1. monoclinic MgMnSi2O6 [C2/c, no. 15]: r2SCAN+U shear modulus μ 52 GPa, elastic modulus (E) 135 GPa
2. orthorhombic sodium ditungstate [Cmc21, no. 36]: r2SCAN+rVV10 shear modulus μ 46 GPa, elastic modulus (E) 118 GPa
3. triclinic CoZr7O16 [P1, no. 1]: r²SCAN shear modulus μ 78 GPa, elastic modulus (E) 207 GPa
4. WRu3Si2 [P4/mmm]: r²SCAN shear modulus μ 144 GPa, elastic modulus (E) 372 GPa
5. Mg2Si [Fm-3m]: r²SCAN shear modulus μ 51 GPa, elastic modulus (E) 119 GPa; vs observed: shear modulus 47.6 GPa (single crystal, isotropic average of measured single-crystal elastic constants), Young's modulus 117 GPa
6. orthorhombic BaGeN2 [Cmce, no. 64], NM calculation: r2SCAN+rVV10 shear modulus μ 31.7 GPa, elastic modulus (E) 86.4 GPa
7. WGe2 [P6222]: r²SCAN shear modulus μ 109 GPa, elastic modulus (E) 275 GPa
8. orthorhombic Ba2CaP2 [Ibam, no. 72]: r2SCAN+rVV10 shear modulus μ 16 GPa, elastic modulus (E) 42 GPa